Crystal; Symmetry; System; Method; Remark; Result; measured
calcium gallium germanide Ca₂Ga₇Ge; P-4m2, no. 115; neutral Ga-site vacancy (V_Ga) (site 2 of 5), simulation box of 30 atoms; HSE03; -; density of states within about 0.4 eV of the Fermi energy 0.248 states/eV per atom; -
zirconium tin platinum selenide ZrSnPt₃Se₁₀; P3m1, no. 156; neutral Se-site vacancy (V_Se) (site 5 of 10), 45-site supercell, all Δμ = 0 relative to the elemental phases; optB88-vdW; doubtful: it includes the strain energy of another functional's geometry; formation enthalpy 1.04 eV; -
MgIrZn2; Fmmm; -; DFT-PBEsol; -; density of states within about 0.4 eV of the Fermi energy 0.352 states/eV per atom; -
Nb₃V₄Sn₂ intermetallic; P-3m1, no. 164; (11-20) slab, slab thickness = 6.7 Å; DFT (LDA); -; density of states within about 0.2 eV of the Fermi energy 1.269 states/eV per atom; -
Sc9Ga3O2; P-3m1; Al substituting for Ga (site 2 of 2), 1 in 6; DFT-r2SCAN; -; "a-axis length 6.168 angstrom; length of lattice vector c 7.577 angstrom; mean distance between the dopant and its 12 nearest neighbours 3.090 angstrom; relative change in volume per atom 0.505 %"; -
NbNi2; I4/mmm; (001) surface, 3.9 Å film; DFT-HSE06; doubtful: it includes the strain energy of another functional's geometry; γ_surf 2.61 J m-2; -
Lu2SiO5; P21/c; Ni substituting for Si, 1 in 4; DFT-HSE06; -; "calculated largest gap near EF 2.718 eV; calculated E_LUMO − E_HOMO 1.829 eV; net spin magnetization integrated over the cell 2 Bohr magnetons; largest local spin magnetic moment μ_spin 1.321 Bohr magnetons"; undoped Lu2SiO5 (C2/c): optical gap = 6.6 eV (8 K)
Ca₈PdAu₅ intermetallic; I-4, no. 82; neutral N interstitial (Nᵢ), 28-site supercell, all Δμ = 0 relative to the elemental phases; DFT-PBEsol; -; formation enthalpy -0.76 eV; -
L12 Au₃Cu; -; -; DFT-PBEsol; -; density of states within about 0.4 eV of the Fermi energy 0.294 states/eV per atom; -
Hf2WIrO8; Cmmm; neutral B interstitial, 24-atom cell, from the pure elements; DFT-PBEsol; doubtful; formation enthalpy 0.37 eV; -
RhPt₄Pd₇ intermetallic; P-3m1, no. 164; -; r²SCAN+SOC; -; density of states within about 0.4 eV of the Fermi energy 1.537 states/eV per atom; -
K5PdO2Br; P4/mmm; neutral Br-on-Pd antisite, 36-atom cell, from the pure elements; PET-OMat-S (machine-learned potential); -; formation enthalpy -0.41 eV; -
PbSn₂SSe₂; I4/mmm, no. 139; (110) slab, slab thickness = 14.8 Å; vdW-DF3-opt1; -; CBM depth below vacuum 3.98 eV; -
cobalt platinum telluride Co₂PtTe₄; I4₁/amd, no. 141; P atom occupying a Te lattice site (P_Te), 1/16 substitution; BEEF-vdW; doubtful: it includes the strain energy of another functional's geometry; substitution energy E_sub 0.32 eV; -
B4P3Sb; I-42m; -; GFN1-xTB (tight binding); -; conduction-band effective mass 0.59 m_0; -
ordered In₀.₈Ga₀.₂Te₀.₈Se₀.₂; Imm2, no. 44; neutral Te-site vacancy (V_Te) (site 1 of 4), 30-site supercell, all Δμ = 0 relative to the elemental phases; DFT-r2SCAN; -; formation enthalpy 1.46 eV; -
wurtzite-stannite copper cadmium germanium sulfide; -; Hg atom occupying a Cd lattice site (Hg_Cd), 1/4 substitution; DFT-HSE06; doubtful: it includes the strain energy of another functional's geometry; substitution energy E_sub 1.07 eV; -
LaTl5Te4; C2/m; (010) surface, 6.9 Å film; DFT-HSE06; -; calculated direct band gap 1.176 eV; -
barium silver bismuth sulfide BaAgBiS₃; P2₁/m, no. 11; -; DFT-PBEsol; -; average volume per atom 25.4 Å^3/atom; -
LaCuO3; R-3c; Te substituting for Cu, 1 in 8; DFT-r2SCAN; -; "a-axis length 5.582 angstrom; length of lattice vector c 13.29 angstrom; mean distance between the dopant and its 6 nearest neighbours 1.905 angstrom; relative change in volume per atom 4.371 %"; -
ordered MoS₀.₅Se₀.₅Te; Cm, no. 8; -; PET-MAD-S 1.6+D3(BJ) (machine-learned potential); -; average volume per atom 22.2 Å^3/atom; -
Nb2W; -; (001) film, about 10 Å thick, with Si for the outermost Nb; DFT-PBEsol; -; "mean nearest-neighbour distance 2.610 angstrom; thickness t measured between outermost atomic centres 7.114 angstrom; shortest interatomic distance between a substituted site and the remainder of the film 2.546 angstrom"; -
ordered LaPtSb₀.₅P₀.₅; P3m1, no. 156; neutral Sb-on-P antisite defect (Sb_P), 24-site supercell, all Δμ = 0 relative to the elemental phases; DFT (LDA); doubtful: it includes the strain energy of another functional's geometry; formation enthalpy 0.00 eV; -
HfNb₂Sn intermetallic; P2₁/m, no. 11; -; DFT-PBEsol; -; density of states within about 0.2 eV of the Fermi energy 0.847 states/eV per atom; -